First-principles data

## hexagonal TaC (space group P6_3/mmc), started as NiAs type
DFT-LDA results
average volume per atom: 11.3 A^3/atom
experiment: TaC (Fm-3m): volume = 11.04 Å³/atom (diffraction)

## tetragonal CaPbSn2O6 (space group P4/mmm)
r2SCAN meta-GGA results
G_H: 93.28 GPa
Young's modulus (Voigt–Reuss–Hill average): 236.8 GPa
c11: 320.6 GPa
c12: 97.60 GPa
c13: 96.03 GPa

## orthorhombic Pb2ZrSnO6 (space group Amm2), -2.25% biaxial strain in the (100) plane, other dimensions held
GGA-PBEsol results
remark: doubtful
strain energy: 17.62 meV per atom

## hcp Ag, -3% biaxial strain in the (0001) plane, other dimensions held
revPBE+D3(BJ) results
frequency of the lowest Γ-point optical mode (negative values denote imaginary frequencies): 78.78 cm⁻¹

## tetragonal Zn2SSe (space group P-4m2), +1.5% biaxial strain in the (001) plane
PET-OMat-S (machine-learned potential) results
strain energy: 2.508 meV per atom
⟨σ_∥⟩ (tension positive): 1.207 GPa

## HfTiO4 (space group P-421m), -0.5% uniaxial strain along [100]
B3LYP results
calculated energy gap: 4.02 eV
experiment: HfTiO4 (orthorhombic, Pbcn): optical gap = 3.42 eV (film, annealed, indirect allowed transition, XPS Hf:Ti 0.38:0.62, optical absorption)

## monoclinic Sr2SeSO6 (space group Pm)
SevenNet-l3i5 (machine-learned potential) results
ΔE_f: -2.03 eV/atom

## orthorhombic CuGaAsBr (space group I2_12_12_1)
HSE06 hybrid DFT results
calculated direct band gap: 1.199 eV